Simulation summary

crystal  space group  case  method  remark  result  expt.
As1 Bi1 O4 Y4  C2/m  -  PBEsol  -  unit-cell edge length a 13.48 angstrom; b-axis lattice constant 3.810 angstrom; length of lattice vector c 7.542 angstrom; ρ 6.262 g/cm3; average nearest-neighbor distance ⟨dNN⟩ 2.428 angstrom; cell angle beta (conventional cell) 105.6 °  -
O4 Ti1 Zr1  Cmmm  lattice fixed to that of HfZrO₄  PBE  doubtful  electron band mass 1.11 m₀  -
InCu3O2  R-3m  -0.8% biaxial strain in the (0001) plane  PBEsol  -  mean atomic volume 15.3 Å3/atom  -
Mo6SbS8  R-3  -  PW91  doubtful: it includes the strain energy of another functional's geometry  enthalpy of formation -0.63 eV/atom  -
Lu1 Ni3 Sb3 Y2  P3m1  -1% [112̄0] uniaxial strain  PBE  -  calculated minimum direct energy gap 0.957 eV  -
rhombohedral Ba₂BiTaO₆  -  biaxial ε∥ = +0.8%, (0001) plane  B3LYP+D3(BJ)-ATM  -  calculated minimum direct energy gap 4.026 eV  Ba2BiTaO6 (R-3): band gap = 3.2 eV (film, 40 nm, optical absorption)
C1 O4 Si1  F4̄3m  -  SevenNet-0+D3(BJ) (machine-learned potential)  -  G_VRH 66.26 GPa; Young's modulus E in the Hill approximation 178.8 GPa; elastic stiffness constant C11 248.8 GPa; elastic stiffness constant C12 172.2 GPa; elastic stiffness constant C44 95.61 GPa; ν (Hill average) 0.349  -
B1 AlN  -  -  PBEsol  -  G_VRH 228.1 GPa; Young's modulus E in the Hill approximation 530.9 GPa; E − EZB 80.26 meV per atom; ν (Hill average) 0.164; speed of sound (longitudinal, polycrystalline) 11.74 km/s  AlN (P63mc): shear modulus = 131 GPa (ceramic, average over several tests, plate impact tests), Young's modulus = 308 GPa (298 K), Poisson's ratio = 0.25 (ceramic, 298 K), longitudinal speed of sound = 10.4 km/s
Fe2 Mo1  P6₃/mmc  -  RPBE  doubtful  magnetic moment per atom 0.38 μB/atom  -
P4 Tl1 Y3 Zn1  P4̄3m  -  LDA  -  hole effective mass (harmonic mean over directions) 0.752 m₀; G_VRH 7.33 GPa; Young's modulus E in the Hill approximation 20.90 GPa; elastic stiffness constant C11 66.34 GPa; elastic stiffness constant C12 36.61 GPa  -
Mg1 O2 Zn1  Pmn2₁  biaxial ε∥ = +0.5%, (001) plane  PBEsol  -  lowest zone-center optical phonon frequency (negative if imaginary) 73.66 cm^-1; one-third of the trace of the high-frequency dielectric tensor 3.691; long-wavelength refractive index n∞ averaged over polarisation directions 1.921  -
2H-SiC  P6₃mc  biaxial ε∥ = -0.8%, (101̄0) plane  revTPSS  -  electron band mass 0.34 m₀  unstrained SiC (alpha, wurtzite, P63mc): electron mass = 0.6 m_e (300 K)
MoNi  P4/mmm  -  PBE  without LO-TO splitting  ω_max(Γ) 233 cm^-1  -
Bi1 Cd1 S1 Sb1  P4/nmm  pressure: 3 GPa  LDA  -  mean atomic volume 23.3 Å3/atom  -
Ag1 O1 S1 Y1  I4̄m2  pressure: 6 GPa  PBE  without LO-TO splitting  ω_max(Γ) 411 cm^-1  -
Al2 Ni1 Zn1  P2₁/m  biaxial ε∥ = -1%, (010) plane  PET-OMat-S (machine-learned potential)  -  mean atomic volume 14.1 Å3/atom  -